Calculated properties

| Formula | Symmetry | System | Theory | Remark | Result | experiment |
|---|---|---|---|---|---|---|
| CaAgSb | P-6m2 | - | hybrid DFT (HSE06) | - | density of states N(E) averaged over approximately EF ± 0.2 eV 0.082 states/eV per atom | - |
| TiV3Mn4 | C2/m | - | DFT (r2SCAN) | doubtful | magnetization M 0.10 μB/atom | - |
| MnCo2Al5 | I4/mmm | - | DFT (PBEsol) | - | E_form -0.39 eV per atom | - |
| CaCu2O3 | Pmmn | uniaxial [100] strain of +3% | HISS | - | density of states N(E) averaged over approximately EF ± 0.4 eV 0.195 states/eV per atom; strain energy Es 5.592 meV per atom; uniaxial tensile stress (negative in compression) 4.958 GPa | - |
| MgCo2O3 | C2/m | - | PET-OMat-S (machine-learned potential) | - | GH 87.19 GPa; isotropic Young's modulus in the Voigt–Reuss–Hill (VRH) scheme 219.4 GPa; polycrystalline Poisson's ratio ν (Hill average) 0.258; longitudinal sound velocity vl (polycrystalline) 7.048 km/s; vt (polycrystal) 4.025 km/s; elastic-constant Debye temperature TD 622.7 K | - |
| rubidium tantalate | Pm-3m | with the lattice vectors of KTaO3 | hybrid DFT (HSE06) | - | me* 0.40 m_e | - |
| AlW4Mo5 | P4/mmm | - | MS-PBEl | - | V/N 15.6 Å³ per atom | - |
| In2PSb | Pmc2_1 | - | r2SCAN+rVV10 | doubtful: it includes the strain energy of another functional's geometry | E_form -0.23 eV per atom | - |
| Mn2Co3Sn | P-3m1 | with the lattice vectors of Mn2Co3Ge | rMS-RPBEl | - | density of states N(E) averaged over approximately EF ± 0.2 eV 0.311 states/eV per atom; near-EF spin polarization 96.12 %; largest atomic spin magnetic moment 3.031 μ_B | - |
| FePt3 | P4/mmm | - | OFR2 | - | magnetization M 0.00 μB/atom | Fe0.25Pt0.75 (alloy, Fm-3m): saturation moment per atom = 0.94 μB (4.2 K, magnetization) |
| Pb2SrCaSe4 | P2/m | - | hybrid DFT (HSE06) | - | ρ 6.106 g cm⁻³; average nearest-neighbor distance 3.051 Å; a-axis lattice constant 7.524 Å; lattice constant b 4.345 Å; c lattice constant 7.565 Å; conventional-cell β 109.3 ° | - |
| C22H10Cl4N2 | P-1 | - | BEEF-vdW | doubtful | harmonic mean of the directional hole effective masses 5.907 m_e | - |
| RbNa2VO4 | I-42m | - | DFT (r2SCAN) | doubtful | harmonic mean of the directional hole effective masses 3.642 m_e | - |
| Au2NbSe | R-3m | - | DFT (PBEsol) | - | min. optical phonon freq. at Γ (imag. as negative) 49.48 1/cm | - |
| In2AlGaSe6 | P1 | +1.5% uniaxial strain along [001] | BEEF-vdW | doubtful | harmonic mean of the directional hole effective masses 0.439 m_e | - |
| tin dioxide | Ama2 | - | DD-RSH-CAM | - | calculated energy band gap 6.17 eV | SnO2 (P42/mnm): band gap = 3.5 eV (n-type electrode) |